Computed values

According to DFT (PBE), PbSnF2Br2 (P4mm) has an effective mass of electrons of 0.41 mₑ.
At the PET-OMat-S (machine-learned potential) level, MnPdNi6 (P4/mmm) shows a Hill shear modulus of 82.07 GPa, a VRH-averaged elastic modulus E of 213.4 GPa, an elastic stiffness constant C11 of 240.6 GPa, an elastic stiffness constant C12 of 152.1 GPa, an elastic stiffness constant C13 of 142.6 GPa and an elastic stiffness constant C33 of 244.7 GPa.
According to PET-OMat-S (machine-learned potential), Au6CSi2 (P-62m) (remark: without LO-TO splitting) has a maximum zone-center phonon frequency (no LO-TO splitting) of 357 cm-1.
According to DFT (PBEsol), HfZrNb2Se8 (Pmm2) (at 7.5 GPa) has a mean density of states in a window of roughly ±0.4 eV centred on E_F of 0.419 states/eV per atom.
At the hybrid DFT (HSE06) level, ordered Hf0.5Zr0.25Ti0.25O2 (Cm) (P = 8 GPa) shows a calculated smallest valence-to-conduction band gap at the same k-point of 4.764 eV.
At the HSEsol level, Ti2Nb3CrN6 (P3m1) shows a maximum atom-resolved spin moment of 2.648 Bohr magnetons.
At the MACE-MPA-0 (machine-learned potential) level, ordered Ba0.5Sr0.5TiO3 (Cm) ((001)-plane biaxial strain: -3%) shows an elastic strain energy of 10.55 meV atom⁻¹ and an average of the two in-plane principal stresses (tension taken as positive) of -5.111 GPa.
According to DFT (PBEsol), BaSnNb2O6 (P4/mmm) has a mean density of states in a window of roughly ±0.2 eV centred on E_F of 0.307 states/eV per atom.
According to DFT (r2SCAN), Cs4Au6S5 (P31m) (P = 1 GPa) has an a-axis lattice constant of 10.25 Å, a lattice parameter c of 5.179 Å, a ρ of 6.605 g/cm3, a mean distance to the closest neighbouring atom of 2.627 Å, a shortest Au–neighbor distance in the first coordination shell of 2.309 Å and a longest Au–neighbour distance in the first coordination sphere of 2.316 Å. Experimentally, Cs4Au6S5 (P31m) at ambient pressure has a = 10.243 Å (single crystal, single-crystal X-ray diffraction).
According to PET-MAD-S 1.6 (machine-learned potential), NbTi3O8 (C2/m) ((001)-plane biaxial strain: +1.2%) has an elastic strain energy of 2.520 meV atom⁻¹ and an average of the two in-plane principal stresses (tension taken as positive) of 3.145 GPa.
At the MACE-MPA-0 (machine-learned potential) level, Co3Pd (P-6m2) shows a lowest q = 0 optical phonon frequency ν_opt (minus sign if imaginary) of 93.28 cm-1.
At the DFT (PBE) level, Nb6PtPd (P4/mmm) (with the lattice vectors of V6PtPd) shows a calculated energy gap of 0.00 eV.
At the r2SCAN+rVV10+SOC level, ordered HfSe0.75S1.25 (Cm) (Cm-type order, 58% pairs of dissimilar atoms) (remark: doubtful: it includes the strain energy of another functional's geometry) shows a heat of formation of -1.75 eV/atom.
According to MACE-MPA-0 (machine-learned potential), CoPdMn (P-3m1) (remark: not the ground state) has a lowest q = 0 optical phonon frequency ν_opt (minus sign if imaginary) of 51.99 cm-1.
At the PET-OMat-S (machine-learned potential) level, TiVO4 (I-4m2) (initialized as orthorhombic Pmn2_1) shows an average volume per atom of 11.6 Å3/atom.
According to DFT (PBE), InGaAsSb (Pmm2) has an average volume per atom of 29.8 Å3/atom.
At the SevenNet-l3i5 (machine-learned potential) level, Pt3Pd5Si8 (Pm) (+1.2% shear deformation between [001] and [010]) shows an elastic strain energy of 0.238 meV atom⁻¹ and a stress in shear of 0.414 GPa.
According to DFT (PBEsol), PtNiGeSi (Pm) has a shortest Ge–neighbor distance in the first coordination shell of 2.375 Å and a longest Ge–neighbour distance in the first coordination sphere of 2.865 Å.
According to HSE06@PBE, Pb2AlBiO6 (Fm-3m) (P = 8 GPa) has a calculated energy gap of 2.06 eV.
At the DFT (PBEsol) level, PtNi5 (Pmmm) (-1% uniaxial strain along [001]) shows a mean density of states in a window of roughly ±0.2 eV centred on E_F of 1.672 states/eV per atom, a spin polarization P close to the Fermi level of -75.85 % and a maximum atom-resolved spin moment of 0.685 Bohr magnetons.
At the DFT (PBEsol) level, Fe3IrPt3Ni (P2/m) shows a mean density of states in a window of roughly ±0.2 eV centred on E_F of 0.780 states/eV per atom, a spin polarization P close to the Fermi level of -25.91 % and a maximum atom-resolved spin moment of 2.950 Bohr magnetons.
At the PBE+D3(BJ) level, VPtSSe3 (Pm) shows a maximum atom-resolved spin moment of 1.055 Bohr magnetons.
At the PBEsol+U level, B2 TiAl shows an average volume per atom of 15.7 Å3/atom.
At the PW91 level, δ-TaN (Fm-3m) shows a heat of formation of -0.90 eV/atom. When TaN (hexagonal) is measured, the formation enthalpy is -251 kJ/mol (298 K).
According to DFT-LDA, ordered Hf0.5Zr0.5O2 (Pmmm) has a hole effective mass (harmonic mean over directions) of 1.931 mₑ.
At the DFT (PBEsol) level, SrCoOSe (Cmcm) shows an average volume per atom of 17.5 Å3/atom.
According to DFT (PBEsol), ordered In0.5Al0.5As0.25Sb0.75 (Pmm2) ((100)-plane biaxial strain: +0.8%) (remark: without LO-TO splitting) has a maximum zone-center phonon frequency (no LO-TO splitting) of 320 cm-1.
According to MACE-MPA-0+D3(BJ) (machine-learned potential), Mg2Zn5O7 (R3m) (-0.5% biaxial strain in the (10-10) plane) has an elastic strain energy of 0.354 meV atom⁻¹ and an average of the two in-plane principal stresses (tension taken as positive) of -0.941 GPa.
At the DFT-LDA level, Ba2AgAuBi2 (P-6m2) (uniaxially strained by -2% along [0001]) (remark: without LO-TO splitting) shows a maximum zone-center phonon frequency (no LO-TO splitting) of 137 cm-1.
At the DFT (PBEsol) level, Li7BiO6 (R3) shows an effective mass of electrons of 0.72 mₑ.
At the DFT (PBEsol) level, Nb4TiCN4 (R3m) (with the lattice vectors of Nb4CrCN4) shows a mean density of states in a window of roughly ±0.2 eV centred on E_F of 0.457 states/eV per atom.
According to DFT (PBEsol), Zn2SSe (P3m1) (+1% biaxial strain in the (0001) plane) has an ε(0) of 9.7.